Computed values

When Ta2NbCo6Ga3 (space group Immm) is calculated with GGA-PBEsol, the net spin moment is 0.5 μ_B/atom.

We ran GGA-PBEsol on orthorhombic Fe₃Zn (space group No. 65) (remark: doubtful) and found that its net spin moment is 0.7 μ_B/atom.

We ran HSE12s on D03 triiron aluminide (biaxially strained by -1% in the (001) plane) (remark: doubtful: the cells may be in different spin or electronic states, so their differences needn't come from the stated change) and found that its net spin moment is 2.3 μ_B/atom. Experimentally, unstrained Fe3Al (Fm-3m) has a saturation moment per atom of 1.3 μB.

When cubic Cd₃Nd (space group No. 225) is calculated with GGA-PBEsol (remark: not the ground state), the net spin moment is 0.9 μ_B/atom.

We ran r²SCAN on tetragonal Co₃IrSc₆Sn₂ (space group No. 107) (remark: doubtful: it relaxed to a cell whose proportions differ from the given one's by over 8%) and found that its net spin moment is 0.2 μ_B/atom.

When tetrataenite (FeNi) ([001], [100] shear strain component = +1.2%) is calculated with r2SCAN+SOC, the net spin moment is 1.8 μ_B/atom. In the lab, unstrained Fe0.5Ni0.5 (alloy, Fm-3m) shows a saturation moment per atom of 1.65 μB (magnetisation).

When tetragonal Ag₅Co (space group No. 123) is calculated with GGA-PBEsol, the net spin moment is 0.3 μ_B/atom.

We ran GGA-PBEsol on TaMnCrS6 (space group Cm) and found that its net spin moment is 0.7 μ_B/atom.

When trigonal FeINaO₆ (space group No. 149) is calculated with r²SCAN, the net spin moment is 0.2 μ_B/atom.

When MnAu2 (space group I4/mmm) is calculated with r2SCAN+SOC, the net spin moment is 1.4 μ_B/atom. Experiment gives it a saturation moment per atom of 1.13 μB (tetragonal, in a saturating field, field-induced ferromagnetic state, fields up to 300 kOe, pulsed-field magnetization).

We ran HSE on trigonal CoFe₂ (space group No. 164) (biaxially strained by -1.5% in the (0001) plane) and found that its net spin moment is 2.5 μ_B/atom.

When tetragonal FeNNi₂Zn (space group No. 123) is calculated with LAK, the net spin moment is 0.6 μ_B/atom.